v2-sregTM gives In4GaScAs6 (Pmm2) a hole effective mass mh* harmonically averaged over directions of 0.265 m0. r2SCAN gives Ru2Ge3 (R-3c, no. 167) (+1% biaxial strain in the (10-10) plane) a cell volume per atom of 17.2 Å3/atom. Measurements on unstrained Ru2Ge3 (Pbcn) find a volume of 14.68 Å³/atom (diffraction). HSE06 predicts that Hf2ZrTiO8 (C2/m, no. 12) has an average electron effective mass of 1.08 m0. HSE06+D3 predicts that 1T-HfSe2 (P-3m1) has a cell length a of 3.736 Å, a c-axis length of 6.332 Å, a crystallographic density Dx of 7.300 g/cm³, an avg. NN distance rNN of 2.660 Å, a minimum first-shell distance around Hf of 2.660 Å and a maximum first-shell bond length around hafnium of 2.660 Å. In the lab, HfSe2 (P-3m1) shows a = 3.733, c = 6.146 Å (C6) and a density of 7.46 g/cm³. SevenNet-0 (machine-learned potential) predicts that YLu5Ru4Ni2 (I4/mmm, no. 139) (at 1.5 GPa) has a cell volume per atom of 18.3 Å3/atom. r2SCAN gives Cd7HgS6Se2 (P3m1, no. 156) an average electron effective mass of 0.11 m0. r2SCANh gives Sr3SiO (Imma, no. 74) (+1% biaxial strain in the (100) plane, other dimensions held) a computed bandgap energy of 0.78 eV. In experiments on unstrained Sr3SiO (Pnma), the band gap is 0.84 eV (powder, diffuse reflectance). r2SCAN+SOC predicts that VAs2 (vanadium diarsenide) (I4/mmm, no. 139) has an average DOS within approximately ±0.2 eV of the Fermi level of 0.620 states/eV per atom.